First-principles data

AuCoIn₂Li₄ (R3m) / RPBE / mean density of states in a window of roughly ±0.2 eV centred on E_F: 0.539 states/eV per atom / spin polarization near E_F: -23.23 % / largest local spin magnetic moment μ_spin: 0.589 μB
MnNbS₄ (Amm2) / DFT-PBE / net magnetization: 0.00 μB per atom
α-quartz SiO2 (P3221) / DFT-PBEsol / unit-cell parameter a: 4.948 Å / c: 5.441 Å / mass per unit volume: 2.594 g/cm³ / avg. NN distance r_NN: 1.621 Å / min. Si–1NN distance: 1.621 Å / maximum first-shell bond length around silicon: 1.624 Å [experiment: a = 4.917, c = 5.407 Å (diffraction), density 2.65 g/cm³ (β-quartz (low-temperature form, trigonal), 293 K)]
BaFe2B2O6 (I4/mcm) / PBE+U / mean atomic volume: 14.7 Å³ per atom
Ga5AlN4P2 (P3m1), -4.5% biaxial strain in the (0001) plane / DFT-PBE / mean atomic volume: 13.4 Å³ per atom
1T-Se₂Ti, 1 GPa / DFT (LDA) / mean density of states in a window of roughly ±0.2 eV centred on E_F: 0.327 states/eV per atom / mean Fermi velocity ⟨v_F⟩: 4.623 10⁵ m/s
Te₂W, two-dimensional (2D) nanosheet / DFT-r2SCAN / vacuum work function: 4.48 eV
Te (Pm-3m), -0.75% biaxial strain in the (110) plane / DFT-PBEsol / mean density of states in a window of roughly ±0.2 eV centred on E_F: 0.562 states/eV per atom / total energy per atom referenced to zero strain: 1.002 meV per atom / average of the two in-plane principal stresses (tension taken as positive): -0.660 GPa
AsInNSc (P3m1) / DFT-PBEsol (remark: doubtful: it includes the strain energy of another functional's geometry) / enthalpy of formation: -0.61 eV/atom
YIn2N3 (C2/c), -4.5% biaxial strain in the (001) plane, other dimensions held / DFT-PBEsol / CBM effective mass: 0.18 m0
BiSbTe3, sheet, +0.8% biaxial strain in its plane / DFT-PBEsol / total energy per atom referenced to zero strain: 0.767 meV per atom / mean normal membrane stress (tension positive): 0.583 N/m
HgZnTe2 (P3m1), on the lattice of CdZnTe2 / PET-OMat-S+D3(BJ) (machine-learned potential) / lowest q = 0 optical phonon frequency ν_opt (minus sign if imaginary): 22.76 cm-1
MoO₆Te, two-dimensional (2D) nanosheet / rVV10 (remark: doubtful) / VBM depth below vacuum: 8.14 eV
BeCd₂SeTe₂ (P3m1) / r2SCAN+rVV10 / CBM effective mass: 0.12 m0
WC-type CTa / SevenNet-0 (machine-learned potential) / mean atomic volume: 11.6 Å³ per atom [experiment: CTa (Fm-3m): volume 11.04 Å³/atom (diffraction)]
V2HfMoSe8 (Cmmm) / DFT-HSE06 / largest local spin magnetic moment μ_spin: 1.825 μB